Calculated properties

Mg2ZnO3 (I4/mmm), (001) surface, 6.3 Å film by PBEsol => surface formation energy 1.0 J m⁻²
Cu2Al3 (P-3m1), Au substituting for Cu, 1 in 12 by rVV10 => density of states within about 0.4 eV of the Fermi energy 0.276 states/eV per atom
L12 AuCu3 (No. 221) by PBE => ΔE_f 0.0 eV per atom [experimental value: formation enthalpy = -29 kJ/mol (320 K)]
Br2 Pb1 (No. 186), isolated sheet, 2-layer by rVV10 => ionisation energy 7.0 eV
ordered Mg0.5Cd0.5SnO3 (No. 8) by LDA => ΔE_f -2.0 eV per atom
CeRh2P2 (P4/nmm) by WC => density of states within about 0.2 eV of the Fermi energy 0.916 states/eV per atom
Se4 Sn1 Ti1 (No. 156), vanadium-on-Ti substitution, 1/4 substitution by PBE (remark: doubtful: the moment doesn't fit the electron count, so bands are partly filled on this k-mesh) => cell spin magnetic moment 1.159 μ_B, largest local spin magnetic moment μ_spin 1.750 μ_B
rock-salt InP (Fm-3m), (110) surface, 9.7 Å film by rSCAN => density of states within about 0.2 eV of the Fermi energy 0.464 states/eV per atom
Al1 Cs1 O2 (No. 227), Ge-on-Al substitution (GeAl), 1/8 substitution by rSCAN => cell spin magnetic moment 1 μ_B, largest local spin magnetic moment μ_spin 0.200 μ_B
C1 N2 Ti1 W2 (No. 187), neutral C on the N site (CN), supercell size: 24 atoms by r2SCAN => density of states within about 0.4 eV of the Fermi energy 0.285 states/eV per atom
Mg2SnSiO6 (R3) by PBE => Voigt–Reuss–Hill shear modulus 90.34 GPa, Young's modulus (Voigt–Reuss–Hill average) 227.4 GPa, ω_max(Γ) of the simulation cell 674.6 cm^-1, ΔH_mix relative to MgSiO3 (R-3) and MgSnO3 (R-3) 35.27 meV atom⁻¹, Poisson's ratio (Voigt–Reuss–Hill average) 0.259, aggregate compressional wave velocity V_P 7.680 km/s
InS, sheet by r2SCAN => ionisation energy 6.7 eV
ordered Sn0.125Si0.875 (No. 215), neutral Sn vacancy (VSn), supercell size: 32 atoms by rSCAN => cell spin magnetic moment 2 μ_B, largest local spin magnetic moment μ_spin 0.143 μ_B
Co2C (Pnnm), (100) surface, 4.3 Å film by r2SCAN => calculated band gap 0.0 eV
ordered Sr0.5Ca0.5SnO3 (No. 225) by LDA => volume per atom 13 A^3/atom
Ge1 Sb2 Se4, Bi-on-Sb substitution (BiSb) (site 2 of 2) in a sheet, 1/8 substitution by rev-vdW-DF2 (remark: doubtful) => EA 5.8 eV
Al2 S3 (No. 167) by PBEsol => volume per atom 17 A^3/atom
Sn2SiGe3 (P3m1), neutral Ge interstitial, 24-atom cell by r2SCAN => density of states within about 0.4 eV of the Fermi energy 0.174 states/eV per atom
ordered Si0.5Ge0.5O2 (No. 4) by PET-OMAD-S (machine-learned potential) => volume per atom 16 A^3/atom
Ba1 N8 O1 Si6 (No. 8), Al-on-Si substitution (AlSi) (next to 3 N and 1 O), 1/12 substitution by r2SCAN+rVV10 (remark: doubtful: it includes the strain energy of another functional's geometry) => ΔE_sub 1.7 eV
Cd1 Mg1 O6 Zn4 (No. 1), Mn-on-Zn substitution (MnZn) (site 4 of 4), 1/8 substitution by r2SCAN => ΔE_sub -0.5 eV
beta-PtI2 (No. 14), (001) slab, 6.8 Å thick film by PBEsol => surface formation energy 0.4 J m⁻²
ordered InSb0.25As0.75 (No. 215) by revPBE => volume per atom 32 A^3/atom
Ge2 P2 Te1 (No. 164), isolated sheet, 2-layer by PBE+D3(BJ) => cleavage energy E_cl 0.7 J m⁻²